Computed values

Calculations on tetragonal Ge1 Hf2 O8 Si1 (space group No. 82) (+3% biaxial strain in the (110) plane) with HSE06@PBE yield a computed band gap of 6.0 eV. With r2SCAN+D3(BJ), we obtain for Ge4Si5C3 (space group P3m1) (at 6 GPa) (remark: doubtful) a N(E) within ~0.4 eV of E_F of 0.128 states/eV per atom. With PET-OMAD-S (machine-learned potential), we obtain for Li2TaNbS6 (space group P4/m) (at 6 GPa) a V/N of 18 Å³/atom. With DFT (PBEsol), we obtain for tetragonal As1 In3 Sb2 (space group No. 119) a V/N of 32 Å³/atom. Calculations on orthorhombic Ge1 Ir1 Pd1 Si1 (space group No. 31) with DFT (PBE) yield a ΔH_f of -0.5 eV per atom. With DFT (PBEsol), we obtain for monoclinic Al5 Ga1 P2 Sb4 (space group No. 8) (+3% uniaxial strain along [010]) a largest Al–ligand distance in the first coordination shell of 2.681 Å and an average lateral strain of -0.779 %. Calculations on hexagonal Ba3 H6 N2 Se12 Sr1 (space group No. 174) (at 4 GPa) with DFT (r2SCAN) yield a volumetric change of -11.07 %. Calculations on orthorhombic Cd1 Te3 Zn2 (space group No. 20) with bond-order (force field) (remark: without LO-TO splitting) yield a highest Γ-point phonon frequency of 239 1/cm. With DFT (PBEsol), we obtain for monoclinic N1 O1 Ta1 (space group No. 12) (-1.5% uniaxial strain along [010], other dimensions held) a computed smallest valence-to-conduction band gap at the same k-point of 2.401 eV. Experiment gives unstrained N1 O1 Ta1 (C2/m) a smallest direct gap of 2.59 eV (powder, optical). Calculations on trigonal Mg1 O2 Zn1 (space group No. 156) with RPBE (remark: without LO-TO splitting) yield a highest Γ-point phonon frequency of 510 1/cm. With PET-OMat-S (machine-learned potential), we obtain for rhombohedral Ag1 Al2 Cu1 (space group No. 160) a bulk elastic modulus of 101 GPa. Calculations on orthorhombic Ba2 La1 O6 Ta1 (space group No. 25) (at 8 GPa) with DFT (PBEsol) yield a computed band gap of 1.8 eV. Calculations on wolframite InTaO₄ (space group No. 13) (on the lattice of YTaO4) with DFT (r2SCAN) yield a computed band gap of 3.7 eV. Calculations on trigonal Al2 N1 P1 (space group No. 156) (-2% biaxial strain in the (0001) plane) with DFT (PBEsol) yield a V/N of 14 Å³/atom. Calculations on L12 ScIn₃ (-0.5% biaxial strain in the (111) plane) with PET-OMat-S (machine-learned potential) yield a strain energy E_s of 0.312 meV per atom and a mean in-plane stress σ_∥ (positive = tensile) of -0.421 GPa. Calculations on orthorhombic O2 Zr1 (space group No. 61) with DFT (r2SCAN) yield a V/N of 13 Å³/atom. As measured, O2 Zr1 (P21/c) has a volume of 11.73 Å³/atom (298 K, diffraction). With PET-OMAD-S+D3(BJ) (machine-learned potential), we obtain for hexagonal Al1 N6 Sc5 (space group No. 187) a ΔH_f of -1.9 eV per atom. Calculations on Cu2Bi2SbNCl2 (space group R3m) (at 1.5 GPa) with DFT-LDA yield a N(E) within ~0.2 eV of E_F of 0.450 states/eV per atom. With DFT (PBE), we obtain for hexagonal F1 Ti1 (space group No. 194) (at 10 GPa) a N(E) within ~0.2 eV of E_F of 0.953 states/eV per atom. With PET-MAD-S 1.6 (machine-learned potential), we obtain for orthorhombic Mo1 N2 Ti1 (space group No. 25) (remark: without LO-TO splitting) a highest Γ-point phonon frequency of 585 1/cm. With SevenNet-l3i5+D3(BJ) (machine-learned potential), we obtain for monoclinic S1 Se1 Sn1 (space group No. 12) a ΔH_f of -0.5 eV per atom. With DFT (r2SCAN), we obtain for ScAlN2 (space group P4/mmm) (+4.5% shear strain between [100] and [001]) a m_e* of 0.28 m_0. Calculations on PbSi6C7 (space group I-4m2) with DFT (PBE) yield a computed band gap of 0.7 eV. With DFT (r2SCAN), we obtain for trigonal Al3 As2 Sb1 (space group No. 156) (-0.5% biaxial strain in the (0001) plane) (remark: without LO-TO splitting) a highest Γ-point phonon frequency of 382 1/cm.